According to DFT-PBEsol, orthorhombic CsO (Immm, no. 71) has a wavenumber of the lowest-lying optical phonon at the Brillouin zone centre (negative if imaginary) of 69.71 1/cm.

According to DFT-r2SCAN, Ti2CSn MAX phase (+2% [0001] uniaxial strain, lateral dimensions fixed) has a density of electronic states g(E) within roughly 0.2 eV on either side of the Fermi level of 0.459 states/eV per atom, an E(ε) − E(0) of 4.961 meV per atom and a uniaxial stress (tension positive) of 5.188 GPa.

At the PET-OMAD-S (machine-learned potential) level, GaInP2 (P3m1) shows a second-order elastic constant C44 of 29.64 GPa, a VRH Poisson's ratio of 0.287, a Vickers hardness (empirical model) of 5.206 GPa, a polycrystalline longitudinal sound velocity of 5.062 km/s, an aggregate shear-wave velocity V_S of 2.769 km/s and a Debye temperature from elastic wave velocities of 324.4 K.

At the DFT-PBE level, cubic Mg2Sn shows a V/N of 26.3 A^3/atom. As measured, it has a volume of 25.73 Å³/atom (diffraction).

At the DFT-PBEsol level, tetragonal RuO2 (P42/mnm, no. 136) (under biaxial strain of +3% in the (001) plane) shows a unit cell dimension a of 4.600 Å, a lattice constant c of 3.016 Å, a volumetric mass density of 6.925 g/cm^3, an average nearest-neighbor distance of 1.968 Å, a minimum distance from Ru to its nearest neighbors of 1.968 Å and a longest Ru–neighbour distance in the first coordination sphere of 1.981 Å. Measurements on unstrained RuO2 (tetragonal, P42/mnm) find a density of 6.97 g/cm³ (relative density). Measurements on unstrained RuO2 (tetragonal, TiO2 type, P42/mnm) find a = 4.519, c = 3.116 Å.

According to DFT-PBEsol, tetragonal WTiGe2Si2 (P4mm, no. 99) has a wavenumber of the lowest-lying optical phonon at the Brillouin zone centre (negative if imaginary) of 132.0 1/cm, a phonon contribution to the basal-plane electrical resistivity at 300 K of 16.19 uOhm cm, a phonon contribution to the c-axis resistivity at 300 K of 24.04 uOhm cm, a λ_e-ph of 0.317 and a mean free path l_e of conduction electrons at 300 K of 9.541 nm.

At the DFT-PBE level, TaMo3 (Cmmm) shows a V/N of 16.3 A^3/atom.

At the vdW-DF-C09 level, hexagonal WP (P-6m2, no. 187) shows a density of electronic states g(E) within roughly 0.2 eV on either side of the Fermi level of 0.378 states/eV per atom and an average Fermi velocity of 6.876 10⁵ m/s.